Simulation summary

crystal & symmetry & case & functional & remark & result & experimental value \\
\hline
MoWN2 & P-3m1, #164 & - & PET-OMat-S (machine-learned potential) & - & V/N 10 Å³/atom & - \\
Zn4Cu4AsP3 & P-43m, #215 & +1.5% (001) biaxial strain & PBEsol & - & average DOS within approximately ±0.4 eV of the Fermi level 0.098 states/eV per atom & - \\
VTiS4 & - & freestanding sheet & LDA & doubtful & largest local spin magnetic moment μ_spin 0.001 Bohr magnetons & - \\
AlGaIn6N8 & P3m1, #156 & - & MACE-MPA-0 (machine-learned potential) & - & E_form -0.2 eV/atom & - \\
NiPd3Co2Fe2 & P2/m, #10 & -0.8% (001) biaxial strain & PW91 & - & V/N 13 Å³/atom & - \\
AlGa2P3 & P3m1, #156 & ordered, space group P3m1, 17% unlike pairs & PBEsol & - & total energy with respect to the P3m1 configuration with 33% unlike-atom pairs -0.964 meV atom⁻¹ & - \\
Zn3CdS2Se2 & Cmm2, #35 & +2.4% (100) biaxial strain, out-of-plane dimension fixed & SevenNet-0+D3(BJ) (machine-learned potential) & - & E_strained − E_unstrained 11.53 meV atom⁻¹; avg. in-plane stress (+ = tension) 3.235 GPa & - \\
SnZn2Cd & F-43m, #216 & - & PBE & - & V/N 22 Å³/atom & - \\
Ni2CoFe & Cm, #8 & - & LDA & - & theoretical VBM–CBM gap 0.0 eV & - \\
TiZrSr2O6 & Fm-3m, #225 & - & TPSS & - & V/N 13 Å³/atom & - \\
CuAlS2 (copper aluminum disulfide) & R-3m, #166 & - & PBE+D3(BJ) & - & V/N 18 Å³/atom & CuAlS2 (I-42d): volume = 18.38 Å³/atom (diffraction) \\
CoIn & Pm-3m, #221 & - & PET-OMat-S (machine-learned potential) & - & V/N 15 Å³/atom & - \\
Ge4Si & Imma, #74 & -3% (001) biaxial strain & GFN1-xTB (tight binding) & - & E_strained − E_unstrained 15.84 meV atom⁻¹; avg. in-plane stress (+ = tension) -3.638 GPa & - \\
Sn4CuAu3 & P-3m1, #164 & - & PBEsol & - & V/N 21 Å³/atom & - \\
CsCl-type SiRu & Pm-3m, #221 & - & PBE & - & bulk modulus K 255 GPa & - \\
InGaPAs & Pmn21 & -2% biaxial strain in the (001) plane & PBE & - & longest As–neighbour distance in the first coordination sphere 2.654 Å; lattice strain Δd/d_0 of the (001) planes 1.876 % & - \\
SnZr2HfS8 & C2/m, #12 & +1.5% (001) biaxial strain & PBE & - & a-axis length 12.96 Å; b lattice parameter 7.521 Å; c-axis lattice parameter 7.424 Å; mass density 4.143 g cm⁻³; ⟨d_NN⟩ 2.581 Å; min. Sn–1NN distance 2.606 Å & - \\
Nb2Ta3C5 & C2/m, #12 & -1.2% (001) biaxial strain & SCAN & - & theoretical VBM–CBM gap 0.0 eV & - \\
Sb2SSeTe & R3m, #160 & +1.5% (0001) biaxial strain & PBE+D3 & - & V/N 29 Å³/atom & - \\
AlCaLiP2 & Pmmm, #47 & - & r2SCAN & - & average DOS within approximately ±0.2 eV of the Fermi level 0.486 states/eV per atom & - \\
Cd3Mg5S8 & P-4, #81 & - & HSE06@PBE & - & theoretical smallest direct gap 3.479 eV & - \\
InTe (indium monotelluride) & P-6m2, #187 & +0.75% (0001) biaxial strain & PBE+D4 & - & E_strained − E_unstrained 0.765 meV atom⁻¹; avg. in-plane stress (+ = tension) 0.433 GPa & - \\
tetragonal perovskite BTO & - & +0.75% (001) biaxial strain & PBE & - & a-axis length 4.026 Å; c-axis lattice parameter 4.175 Å; mass density 5.722 g cm⁻³; ⟨d_NN⟩ 2.101 Å; min. Ti–1NN distance 1.819 Å; longest Ti–neighbour distance in the first coordination sphere 2.022 Å & unstrained BaTiO3 (P4mm): a = 3.998, c = 4.035 Å (295 K, powder XRD); unstrained BaTiO3 (tetragonal, P4mm): density = 6.02 g/cm³ (calculated from crystal structure) \\
CrTa4C5 & R-3m, #166 & - & SevenNet-l3i5 (machine-learned potential) & without LO-TO splitting & highest phonon wavenumber at q = 0 (without LO–TO splitting) 631 cm^-1 & - \\
TiZrSn2O6 & P4/mmm, #123 & - & WC & doubtful: it includes the strain energy of another functional's geometry & E_form -2.3 eV/atom & - \\
Ti (titanium) & Im-3m, #229 & - & vdW-DF-cx & - & average DOS within approximately ±0.2 eV of the Fermi level 2.160 states/eV per atom; mean Fermi velocity ⟨v_F⟩ 3.104 10⁵ m/s & - \\
Cd3S2Se & I-4m2, #119 & - & PBEsol & - & V/N 26 Å³/atom & - \\
Ti4CdP4S & I4/mmm, #139 & under 4 GPa pressure & PBEsol & - & relative volume change -4.418 % & - \\
Os4GeSi3 & R3, #146 & -1.5% (11-20) biaxial strain & MACE-MPA-0 (machine-learned potential) & - & E_strained − E_unstrained 6.188 meV atom⁻¹; avg. in-plane stress (+ = tension) -4.934 GPa & - \\
defect chalcopyrite CdGa2Se4 & I-4 & +4.5% biaxial strain in the (001) plane, other dimensions held & LDA & - & conduction-band effective mass 0.12 m0 & unstrained CdGa2Se4 (I-4): electron mass = 0.14 m_e (single crystal, 13 K, analysis of measured exciton spectra) \\
ScBiSeTe2 & - & freestanding sheet & PBEsol & - & ⟨d_NN⟩ 2.868 Å; thickness between the outermost atoms 7.042 Å; a-axis length 4.085 Å; b lattice parameter 7.192 Å; ⟨d_NN⟩ (Sc site, 6-fold coordination) 2.863 Å & - \\
Sn3Ge5 & Cm, #8 & shear strain of +4.5% between the [010] and [100] directions & LAK & - & average DOS within approximately ±0.2 eV of the Fermi level 0.086 states/eV per atom & - \\